Task: estimate the revPBE result for alpha-Ta (at p = 2 GPa).
Answer: bulk modulus 198 GPa
As measured, Ta (bcc, Im-3m) at ambient pressure has a bulk modulus of 200 GPa.

Q: What does SevenNet-0 (machine-learned potential) give for Pt2GeSi (P21/m, monoclinic) ((010) in-plane biaxial strain of +3%)?
A: The volume is 16 Å3/atom.

Task: estimate the PBE result for ScTaFe2 (Fm-3m, cubic) (remark: doubtful).
Answer: density of states N(E) averaged over approximately E_F ± 0.2 eV 0.258 states/eV per atom and mean carrier speed at the Fermi energy 2.538 10⁵ m/s

Q: What does r2SCAN give for Ta3BiN4O4 (Cm, monoclinic)?
A: The theoretical electronic band gap is 1.6 eV.

Q: What does PBE give for CuSe (Fm-3m)?
A: The density of states N(E) averaged over approximately E_F ± 0.2 eV is 0.493 states/eV per atom, the mean carrier speed at the Fermi energy is 8.532 10⁵ m/s, the Hill-averaged shear modulus G_H is 34.34 GPa, the Young's modulus (Voigt–Reuss–Hill average) is 91.10 GPa, the C11 is 163.1 GPa and the C12 is 49.77 GPa.

Q: What does r2SCAN give for TiSn2 (I4/mcm, tetragonal)?
A: The formation energy is -0.2 eV/atom.

Q: What does PBEsol give for Bi4Se3 (R-3m, rhombohedral)?
A: The volume is 30 Å3/atom.
Experiment gives it a volume of 30.08 Å³/atom (diffraction).

Task: estimate the MS2 result for a 2D slab of P.
Answer: theoretical electronic band gap 1.3 eV

Task: estimate the r²SCAN+rVV10 result for VN (Fm-3m, cubic).
Answer: density of states N(E) averaged over approximately E_F ± 0.2 eV 0.810 states/eV per atom, Hill-averaged shear modulus G_H 178.8 GPa, Young's modulus (Voigt–Reuss–Hill average) 457.5 GPa, C11 681.8 GPa, C12 177.1 GPa and C44 141.6 GPa
In the lab, it shows a shear modulus of 142 GPa (NaCl type) and a Young's modulus of 380 GPa (cubic, 298 K). In the lab, VN (Fm-3m) shows a C11 of 533 GPa (film, line-focus acoustic microscopy) and a C44 of 133 GPa (film, line-focus acoustic microscopy). In the lab, VN (cubic, Fm-3m) shows a C12 of 121 GPa (epitaxial single-crystal film on MgO(001), 1.2 um thick, SAW velocity directional variation).

Task: estimate the PBE result for NbRuCoAl (P4mm, tetragonal) ((001) in-plane biaxial strain of -0.8%).
Answer: density of states N(E) averaged over approximately E_F ± 0.2 eV 0.760 states/eV per atom and mean carrier speed at the Fermi energy 2.823 10⁵ m/s

Task: estimate the r²SCAN+D3(BJ) result for Sn3ZrS4Se4 (P-3m1, trigonal).
Answer: volumetric mass density 5.026 g/cm^3, mean nearest-neighbor separation 2.631 angstrom, lattice constant a 3.744 angstrom, c-axis length 24.26 angstrom and Zr-site bond length averaged over the 6 nearest neighbours 2.579 angstrom

Task: estimate the PBEsol result for IrMoO5 (Amm2, orthorhombic) ((001) in-plane biaxial strain of +0.8%) (remark: doubtful).
Answer: density of states N(E) averaged over approximately E_F ± 0.2 eV 0.276 states/eV per atom

Task: estimate the PET-OMAD-S (machine-learned potential) result for Ti2NbTaSi4 (Pmmm, orthorhombic) ((010) in-plane biaxial strain of +1.6%).
Answer: ΔE vs. the undeformed cell 7.518 meV per atom and average in-plane stress (σ_xx + σ_yy)/2 (tensile > 0) 4.817 GPa

Q: What does r2SCAN give for Na6CoSi2O8 (P-1, triclinic)?
A: The highest spin moment of any atom is 2.620 Bohr magnetons.

Task: estimate the PBE result for Sn2GeSi5 (Cmm2).
Answer: volume 24 Å3/atom

Q: What does SevenNet-0+D3(BJ) (machine-learned potential) give for Sb2STe2 (R3m, rhombohedral) ((0001) in-plane biaxial strain of +0.75%)?
A: The volume is 29 Å3/atom.